Calculated properties

With PET-MAD-S 1.6 (machine-learned potential), we obtain for rock-salt GaAs [Fm-3m] (remark: without LO-TO splitting) a highest zone-center phonon of 116 cm⁻¹. In the lab, GaAs (F-43m) shows a highest zone-centre phonon of 269 cm⁻¹ (far-infrared ellipsometry).
With r2SCAN+rVV10, we obtain for MoWTe4 [P-6m2, No. 187] (pressurized to 6 GPa) (remark: without LO-TO splitting) a highest zone-center phonon of 302 cm⁻¹.
With PET-OMat-S (machine-learned potential), we obtain for SnPbAg2Se4 [I-4, No. 82] (remark: without LO-TO splitting) a highest zone-center phonon of 200 cm⁻¹.
With DFT-PBEsol, we obtain for BiNa3O4 [Cmmm, No. 65] ((001) in-plane biaxial strain of -2.4%) (remark: without LO-TO splitting) a highest zone-center phonon of 567 cm⁻¹.
Calculations on Na2SiO3 [Cmc21, No. 36] (+2% biaxial (010) strain at constant perpendicular cell length) with DFT-PBEsol (remark: without LO-TO splitting) yield a highest zone-center phonon of 983 cm⁻¹.
With MS2, we obtain for InScN2 [P4/mmm, No. 123] (remark: without LO-TO splitting) a highest zone-center phonon of 525 cm⁻¹.
Calculations on HgCdSSe [P3m1, No. 156] (ε_[0001] = +1.6%, uniaxial) with DFT-PBEsol (remark: without LO-TO splitting) yield a highest zone-center phonon of 252 cm⁻¹.
With GFN1-xTB (tight binding), we obtain for AlGa2P3 [I-4m2, No. 119] (+1.5% biaxial (001) strain at constant perpendicular cell length) (remark: without LO-TO splitting) a highest zone-center phonon of 368 cm⁻¹.
Calculations on GeSiO4 [Cmmm, No. 65] (ε_[100] = +1%, uniaxial) with DFT-PBEsol (remark: without LO-TO splitting) yield a highest zone-center phonon of 863 cm⁻¹.
With SevenNet-0 (machine-learned potential), we obtain for InCuSe2 [P63/mmc, No. 194] (remark: without LO-TO splitting) a highest zone-center phonon of 324 cm⁻¹. As measured, InCuSe2 (I-42d) has a highest zone-centre phonon of 212 cm⁻¹ (unpolarised far-infrared reflectivity).
With DFT-PBEsol, we obtain for hexagonal close-packed Na (remark: without LO-TO splitting) a highest zone-center phonon of 127 cm⁻¹.
Calculations on Ga4TeSe3 [P3m1, No. 156] (ε_[11-20] = +2.4%, uniaxial) with PBE+D3(BJ) (remark: without LO-TO splitting) yield a highest zone-center phonon of 298 cm⁻¹.
With DFT-PBE, we obtain for MgNa4Te2Cl2 [I4/mmm, No. 139] (remark: without LO-TO splitting) a highest zone-center phonon of 284 cm⁻¹.
With PET-OMat-S (machine-learned potential), we obtain for FeCo3Se8 [R-3] (remark: without LO-TO splitting) a highest zone-center phonon of 267 cm⁻¹.
Calculations on cubic GeS [Fm-3m, No. 225] (pressurized to 10 GPa) with PET-OMAD-S (machine-learned potential) (remark: without LO-TO splitting) yield a highest zone-center phonon of 116 cm⁻¹.
Calculations on ZnSe [P63mc, No. 186] (lattice parameters set to ZnS values) with Stillinger-Weber (force field) (remark: without LO-TO splitting) yield a highest zone-center phonon of 383 cm⁻¹. In the lab, unstrained ZnSe (zinc blende, F-43m) shows a highest zone-centre phonon of 205 cm⁻¹ (powder, 300 K, Raman scattering).
Calculations on a sheet of SnSe with MACE-MPA-0 (machine-learned potential) (remark: without LO-TO splitting) yield a highest zone-center phonon of 182 cm⁻¹.
With MACE-MPA-0 (machine-learned potential), we obtain for InSc3N4 [Pm-3m, No. 221] (pressurized to 20 GPa) (remark: without LO-TO splitting) a highest zone-center phonon of 565 cm⁻¹.
Calculations on Sn3Si7 [I-4m2, No. 119] with PET-OMAD-S (machine-learned potential) (remark: without LO-TO splitting) yield a highest zone-center phonon of 465 cm⁻¹.
Calculations on CuAlTi2O6 [R3] with DFT-r2SCAN (remark: without LO-TO splitting) yield a highest zone-center phonon of 727 cm⁻¹.
Calculations on wurtzite MgSe [P63mc] (+5.4% shear strain between [0001] and [11-20]) with DFT-PBEsol (remark: without LO-TO splitting) yield a highest zone-center phonon of 289 cm⁻¹.
Calculations on Zr3N4 [Fd-3m] with DFT-PBEsol (remark: without LO-TO splitting) yield a highest zone-center phonon of 776 cm⁻¹.
With DFT-PBE, we obtain for a sheet of GaN (remark: without LO-TO splitting) a highest zone-center phonon of 698 cm⁻¹.
With DFT-PBE, we obtain for β1-Ni3Si ((111) in-plane biaxial strain of +1.2%) (remark: without LO-TO splitting) a highest zone-center phonon of 340 cm⁻¹.